| Formula | Symmetry | System | experimental value | Functional | Remark | Result |
|---|---|---|---|---|---|---|
| FeBN₂ | No. 187 | - | - | LDA | - | lowest ω_opt(Γ) (< 0 if imaginary) -429.7 1/cm |
| R8 Si | No. 148 | at 2.5 GPa | Si (Fd-3m) at ambient pressure: volume = 20.02 Å³/atom (diffraction) | Tersoff (force field) | doubtful: it relaxed to a cell whose proportions differ from the given one's by over 8% | atomic volume 18 A^3/atom |
| CoCu4 | R-3m | - | - | r2SCAN | - | formation energy 0.0 eV/atom |
| Ni2NCl | P-4m2 | - | - | LDA | - | density of electronic states g(E) within roughly 0.2 eV on either side of the Fermi level 0.588 states/eV per atom; average Fermi velocity 1.458 10⁵ m/s |
| TeSMoO₉ | No. 38 | - | - | r2SCAN | doubtful: the gap is so narrow that the bands may be inverted | CBM effective mass 0.84 m_0 |
| SrCaTi2O6 | Fm-3m | on the lattice of SrPbTi2O6 | - | r2SCAN | - | calculated bandgap 2.1 eV |
| In₃Au₂Pd | No. 160 | at 4 GPa | - | RPBE | - | density of electronic states g(E) within roughly 0.2 eV on either side of the Fermi level 0.374 states/eV per atom |
| Nb2CrN3 | P-6m2 | at 4 GPa | - | LDA | - | atomic volume 10 A^3/atom |
| Hf₄CN₂ | No. 119 | - | - | PET-OMat-S (machine-learned potential) | - | lowest ω_opt(Γ) (< 0 if imaginary) 129.0 1/cm |
| HgK₂SiSe₄ | No. 82 | - | - | PBE+D3(BJ)+U | - | calculated direct gap E_g,dir 1.502 eV |
| Co₂BiTiO₆ | No. 146 | - | - | PET-OMat-S (machine-learned potential) | - | Voigt–Reuss–Hill shear modulus 50.60 GPa; Hill Young's modulus E_H 135.3 GPa; elastic constant C11 255.0 GPa; elastic constant C12 126.2 GPa; elastic constant C13 91.06 GPa; elastic constant C33 166.0 GPa |
| VB₃Si | No. 14 | - | - | PBE | - | net magnetization 0.0 μB per atom |
| PbSb₂Te₄ | No. 166 | under biaxial strain of +3% in the (0001) plane | - | LDA | - | atomic volume 32 A^3/atom |
| 2H-CuAlO2 | P63/mmc | - | - | PBE+U | - | calculated direct gap E_g,dir 3.239 eV |
| Cd₅Mg₃S₇Se | No. 156 | - | - | MACE-MPA-0 (machine-learned potential) | - | bulk modulus B 50 GPa |
| simple cubic Sb | - | - | volume = 31.55 Å³/atom (diffraction) | PBEsol | - | atomic volume 29 A^3/atom |
| SrF₂ | No. 62 | shear strain of +2.4% between the [001] and [010] directions | - | mBJ | - | calculated bandgap 9.9 eV |
| RhW | No. 221 | constrained to the WMo lattice | - | PBE | - | average nearest-neighbor distance 2.745 Å; average distance from the Rh site to its 8 nearest neighbors 2.745 Å |
| Hg₄CdS₅ | No. 119 | - | - | PBE | without LO-TO splitting | maximum zone-center phonon frequency (no LO-TO splitting) 257 1/cm |
| Ga₂Se₂Te | No. 166 | - | - | PET-OMAD-S (machine-learned potential) | doubtful: it includes the strain energy of another functional's geometry | formation energy -0.4 eV/atom |
| NiCo₃GeSi₃ | No. 6 | - | - | LDA (VWN) | - | density of electronic states g(E) within roughly 0.2 eV on either side of the Fermi level 0.412 states/eV per atom |
| GaLiBr₄ | No. 65 | constrained to the LiAlBr₄ lattice | - | GW (G0W0 from PBE) | - | calculated bandgap 2.9 eV |
| AgTaO3 | R-3c | +0.75% uniaxial strain along [0001] | unstrained AgTaO3 (R3c): volume = 12.10 Å³/atom (diffraction) | LDA | - | atomic volume 12 A^3/atom |
| trigonal Te | P3121 | -1% biaxial strain in the (0001) plane | - | PBEsol+D3(BJ) | - | energy difference ΔE with respect to the unstrained lattice 1.118 meV/atom; average in-plane stress (tensile positive) -0.564 GPa |